Calculated properties

As measured, CrO2H (Pmn21) has a bulk modulus of 191 GPa (300 K, synchrotron X-ray diffraction to 6.2 GPa). At the r²SCAN level, CrO2H [Pnnm] shows a bulk modulus K of 225 GPa.

According to r²SCAN, TcLi₃O₅ [#9] has a magnetic moment of 0.0 μB per atom.

According to GGA-PBE, MoNbBC [#63] has a bulk modulus K of 296 GPa.

According to HSE, Bi₂RbF₇ [#35] has a calculated smallest valence-to-conduction band separation at the same k-point of 5.75 eV.

According to GGA-PBE, V3Cr2C4 [Cmcm] has a heat of formation of -0.3 eV/atom.

At the r²SCAN level, Sn₂Mn₂K₃ [#191] (remark: the magnetic order is undecided) shows a max. atomic moment of 4.30 μ_B, a spontaneous magnetization of 0.00 T, an abs((N_↑ − N_↓)/(N_↑ + N_↓)) at E_F of 1 % and an energetic preference for ferromagnetism over the lowest-lying alternative ordering of -1 meV per magnetic atom.

According to r²SCAN, ZrZn [R-3m] has a max. atomic moment of 0.68 μ_B, a spontaneous magnetization of 0.06 T, an abs((N_↑ − N_↓)/(N_↑ + N_↓)) at E_F of 3 % and an energetic preference for ferromagnetism over the lowest-lying alternative ordering of 51 meV per magnetic atom.

At the r2SCAN+rVV10 level, GaSiBr3 [P21/m] (gap: HSE06, wavelength: 589, thickness: 500) shows a calculated Kane energy parameter of the lowest vertical band-to-band transition of 0.00 eV.

At the r2SCAN+U level, Fe₃Cs₄F₁₀ [#64] shows a heat of formation of -2.8 eV/atom.

At the r²SCAN level, BiPbCs [#44] shows a heat of formation of -0.4 eV/atom.

At the GGA-PBE level, Be₂N [#225] shows a magnetic moment of 0.0 μB per atom.

At the r2SCAN+U fit to orders level, VFeCoO₅ [#15] (transition: Néel) shows a T_N^MF (total-energy mapping) of 446 K, a θ_CW (fit to energies of magnetic configurations) of -353 K, a magnon bandwidth from energy mapping of 57 meV and a spin-wave velocity (total-energy mapping) of 18.5 km/s.

According to GGA-PBE, Mn₂OS [#122] has a calculated density of 4.15 g/cm^3, a ΔE vs. competing phases of 11 meV/atom and a cohesive energy of the solid of 4.50 eV/atom.

According to GGA-PBE, Mn₂CuLi₃S₄ [#111] has a V/N of 18 Å3/atom.

According to GGA-PBE, InSbO₄ [#13] has a heat of formation of -1.4 eV/atom.

According to HSE, YCa₂AgSe₄ [#139] has a calculated smallest valence-to-conduction band separation at the same k-point of 2.96 eV.